DFT results

cubic SiF₄ [No. 217] | r2SCAN | mean atomic volume 15.5 Å^3/atom [experiment: volume 15.83 Å³/atom (diffraction)]
cubic Li₂AuTl [No. 216] | r2SCAN | mean atomic volume 17.8 Å^3/atom [experiment: volume 17.56 Å³/atom (diffraction)]
PbFCl-type EuOCl | r²SCAN+rVV10 | mean atomic volume 17.5 Å^3/atom [experiment: volume 17.54 Å³/atom (diffraction)]
RbCu3O2 [C2/c] | PBEsol | mean atomic volume 20.3 Å^3/atom
monoclinic ScCrSi₂S₆ [No. 13] | PBE | mean atomic volume 23.2 Å^3/atom
hexagonal TaRhSn [No. 194] | r2SCAN | mean atomic volume 17.1 Å^3/atom
orthorhombic CsZnGaS₃ [No. 20] | r2SCAN | mean atomic volume 28.2 Å^3/atom
GeTa2Te4 [P2/m] | r²SCAN+rVV10 | mean atomic volume 26.2 Å^3/atom
tetragonal PbTiO₃ | r²SCAN+rVV10 | mean atomic volume 12.7 Å^3/atom [experiment: volume 12.68 Å³/atom (298 K, diffraction)]
orthorhombic Cs₂Hg₃Te₄ [No. 72] | r²SCAN+rVV10 | mean atomic volume 38.1 Å^3/atom
ZrMn6Ge6 [Immm] | r2SCAN | mean atomic volume 14.2 Å^3/atom [experiment: ZrMn6Ge6 (P6/mmm): volume 14.27 Å³/atom (diffraction)]
Be5O2N2 [P63/mmc] | PBE | mean atomic volume 7.0 Å^3/atom
Tl2PdBr6 [Fm-3m] | r²SCAN+rVV10 | mean atomic volume 29.1 Å^3/atom
HgIBr [P213] | r²SCAN+D4 | mean atomic volume 39.4 Å^3/atom
monoclinic SrCaFe₂O₅ [No. 5] | r²SCAN+U | mean atomic volume 13.0 Å^3/atom
Ti3Rh5 [Pbam] | PBE | mean atomic volume 14.6 Å^3/atom [experiment: volume 14.24 Å³/atom (diffraction)]